Computed values

- Al1 Cu2 Pt2 in R3̄m, V_{Al}⁰, 35-atom cell: MS-B86bl electronic DOS in a window of about ±0.4 eV centered on the Fermi energy 0.552 states/eV per atom
- La2 Mg1 Y1(1 1 0) surface in P4mm, 7.8 Å film: DFT (PBEsol) electronic DOS in a window of about ±0.2 eV centered on the Fermi energy 1.312 states/eV per atom
- ScZn2 in P63/mmc: r2SCAN meta-GGA cell length a 5.218 Å, unit cell dimension c 8.409 Å, volumetric mass density 5.887 g/cm3, mean NN distance 2.708 Å, shortest nearest-neighbor distance 2.544 Å; vs observed: a = 5.251, c = 8.477 Å (single crystal, single-crystal diffraction)
- F6 Sn1 Sr1(0 0 1) surface in Fm3̄m, 4.4 Å film: DFT-LDA (remark: doubtful: it includes the strain energy of another functional's geometry) surface formation energy 0.36 J/m²
- Ag3 Cu4(112̄0) surface in R3̄m, 6.8 Å film: r2SCAN meta-GGA mean NN distance 2.532 Å, z_max − z_min of the slab's atomic positions 5.939 Å, shortest nearest-neighbor distance 2.366 Å
- CoZnSn in Ama2, (010) surface, 8.1 Å film: DFT (PBEsol) surface formation energy 1.37 J/m²
- Ge8 Ni3 Pt5 Si8 in I4/mmm: MACE-MPA-0 (machine-learned potential) K0 135 GPa
- C1 Ge2 Si2 Sn3 in Cm: GFN1-xTB (tight binding) K0 82 GPa
- Al1 B2 In1 N4 in Pmm2, V_{B}⁰, 32-atom cell: HSE06 hybrid DFT (remark: doubtful) calculated HOMO-LUMO gap 0.189 eV
- Co1 Cu1 Pt1(1 1 0) surface in P4mm, 3.8 Å film: r2SCAN meta-GGA E_vac − EF 5.02 eV
- hexagonal Laves phase ZrV₂(101̄0) surface, 8.9 Å film: vdW-DF2 electronic DOS in a window of about ±0.2 eV centered on the Fermi energy 1.497 states/eV per atom
- ordered Sr₀.₅Ca₀.₅Si₂(1 0 0) surface in I4̄m2, 6.5 Å film: r2SCAN+SOC E_vac − EF 3.54 eV
- WMo3SSe7 in Pm, Sb substituting for Mo (site 1 of 3), 1 in 12: r2SCAN meta-GGA net spin magnetic moment per cell 0.911 μ_B, maximum site-projected spin moment 0.246 μ_B
- SnGe5 in P21, neutral H interstitial, 24-atom cell, Sn-rich: DFT (PBEsol) E_form 0.67 eV
- Li1 Rb2 S4 V1 in Fddd: DFT (PBEsol) cell length a 5.767 Å, lattice parameter b 13.05 Å, unit cell dimension c 23.00 Å; vs observed: a = 5.813, b = 13.083, c = 23.164 Å (X-ray diffraction, on the paper's own axes)
- Cd2 S6 Se1 Zn5 in R3m, Se_{Zn}⁰ (site 1 of 5), 42-atom cell, from the pure elements: DFT (PBEsol) E_form 3.30 eV
- L21 TiMn₂Al, V_{Ti}⁰, 32-atom cell: r2SCAN meta-GGA (remark: doubtful) electronic DOS in a window of about ±0.4 eV centered on the Fermi energy 0.697 states/eV per atom, spin polarization ratio near the Fermi energy -14.54 %, net spin magnetic moment per cell 32.33 μ_B, maximum site-projected spin moment 2.986 μ_B
- Mg1 O3 V1 in Cmcm, Al_{Mg}, 1 in 6: mBEEF (remark: doubtful: it includes the strain energy of another functional's geometry) substitution energy E_sub 0.47 eV
- Al4 Cu3 La2 Zn1 in P4̄m2, V_{Al}⁰ (site 2 of 3), 30-atom cell: HISS electronic DOS in a window of about ±0.4 eV centered on the Fermi energy 0.451 states/eV per atom
- Ac2Cu2O5 in C2/m: r2SCAN meta-GGA cell length a 13.33 Å, lattice parameter b 4.149 Å, unit cell dimension c 5.200 Å, volumetric mass density 7.983 g/cm3, mean NN distance 2.044 Å, conventional unit cell angle β 107.0 °
- Pt2 Sc1 Sr1 Zn1(1 0 0) surface in I4̄m2, 6.3 Å film: PET-MAD-S 1.6 (machine-learned potential) surface formation energy 1.17 J/m²
- IrAl3 in Cmcm, (001) surface, 12.7 Å film: r2SCAN meta-GGA surface formation energy 1.97 J/m²
- Mo1 Pt1 Rh1 in I4mm: HSE06 hybrid DFT electronic DOS in a window of about ±0.4 eV centered on the Fermi energy 0.611 states/eV per atom
- Hg2 Te7 Zn5 in Cm, Al_{Zn} (site 3 of 5), 20% Al: r2SCAN meta-GGA cell length a 14.66 Å, lattice parameter b 4.510 Å, unit cell dimension c 13.30 Å, average nearest-neighbor distance at the 4-coordinate dopant site 2.675 Å, change in average atomic volume 2.886 %
- SrCrMn2F8 in Cmmm, (100) surface, 3.5 Å film: r2SCAN meta-GGA (remark: not the ground state) net magnetic moment μ 1.14 Bohr magnetons per atom
- Ag1 Ba3 Sr3 Zn2 in P31m, In_{Zn}, 1 in 6: AM05 (remark: doubtful: it includes the strain energy of another functional's geometry) substitution energy E_sub -1.04 eV
- Ce1 Ge1 Ti1(0 0 1) surface in I4/mmm, 7.9 Å film: WC (remark: doubtful: it includes the strain energy of another functional's geometry) surface formation energy 0.84 J/m²
- TmS in Fm-3m, (001) surface, 5.5 Å film: DFT-LDA (remark: doubtful: the average over energy may be far from the value at the Fermi level itself, and can even change the other way) electronic DOS in a window of about ±0.2 eV centered on the Fermi energy 7.744 states/eV per atom
- As1 S1 Y1 in Pnma, P_{S}, 1 in 16: r2SCAN meta-GGA cell length a 17.03 Å, lattice parameter b 3.815 Å, unit cell dimension c 3.854 Å, average nearest-neighbor distance at the 5-coordinate dopant site 2.840 Å, change in average atomic volume 0.302 %
- Fe2 Hf1 Mg4 Rh8 Zr1 in I4/mmm: SOGGA calculated band gap 0.00 eV
- C7 Ta5 V2 in R3̄m, N_{C} (site 3 of 4), 4.76% N: r2SCAN meta-GGA cell length a 3.110 Å, unit cell dimension c 52.93 Å, average nearest-neighbor distance at the 6-coordinate dopant site 2.275 Å, change in average atomic volume 0.202 %
- Fe2 O14 P4 Pb1 in P1̄, V_{O}⁰ (site 5 of 7), 42-atom cell, from the pure elements: DFT-LDA (remark: not the ground state; doubtful: it includes the strain energy of another functional's geometry) E_form 4.48 eV